How well do first-principles methods describe C14H6Br2O2 (P-1)?

Volume. Measurements give 11.91 Å³/atom (100 K, diffraction). Calculations give 11.36 Å³/atom with r²SCAN+rVV10, 11.62 Å³/atom with PET-OMat-S+D3(BJ) (machine-learned potential), 11.68 Å³/atom with HSE06+D3(BJ), 11.47 Å³/atom with rVV10 and 11.53 Å³/atom with r²SCAN+D3(BJ).